DFT results

[DFT-PBEsol] Ba2GaTaO6 (P4/mmm, No. 123): volume = 13.1 Å³ per atom
[MS0] pyrochlore scandium disilicate (Fd-3m, No. 227), at a pressure of 4 GPa: volume = 9.1 Å³ per atom; vs experiment: Sc2Si2O7 (C2/m) at ambient pressure: volume = 11.47 Å³/atom (diffraction)
[DFT (r2SCAN)] calcium tungstate (CaWO4) (I4_1/a, No. 88): volume = 13.1 Å³ per atom; vs experiment: volume = 13.03 Å³/atom (diffraction)
[DFT (r2SCAN)] In3Ga3Sb5P (Cm, No. 8): volume = 30.3 Å³ per atom
[hybrid DFT (HSE06)] YGaCO (R-3m, No. 166): volume = 13.6 Å³ per atom
[PET-OMat-S (machine-learned potential)] NaMoCl6 (R-3, No. 148), +3% uniaxial deformation along [0001]: volume = 27.8 Å³ per atom
[GFN1-xTB (tight binding)] InGa4BAs6 (P3m1, No. 156): volume = 22.3 Å³ per atom
[vdW-DF3-opt2] zirconium ditelluride (ZrTe2) (R-3m, No. 166): volume = 31.0 Å³ per atom
[DFT-PBEsol] Mo2AlSb3 (P-4m2, No. 115): volume = 19.1 Å³ per atom
[Stillinger-Weber (force field)] CdHgS2 (P3m1, No. 156), biaxial ε∥ = -1.2%, (0001) plane: volume = 24.6 Å³ per atom
[DFT-PBEsol] InB4P4Sb (Imm2, No. 44): volume = 15.0 Å³ per atom
[SOGGA] Ti2Cr (Cmcm): volume = 14.5 Å³ per atom
[hybrid DFT (HSE06)] HgZn2CdSSe3 (Cm, No. 8), biaxial ε∥ = +1.5%, (001) plane: volume = 25.5 Å³ per atom
[DFT (r2SCAN)] chalcopyrite cadmium germanium arsenide (I-42d, No. 122), +3% uniaxial deformation along [110]: volume = 25.5 Å³ per atom
[SevenNet-0 (machine-learned potential)] RuCu2Al (F-43m): volume = 12.8 Å³ per atom
[MACE-MPA-0 (machine-learned potential)] cerium oxyselenide (Ce2O2Se) (P-3m1, No. 164): volume = 19.3 Å³ per atom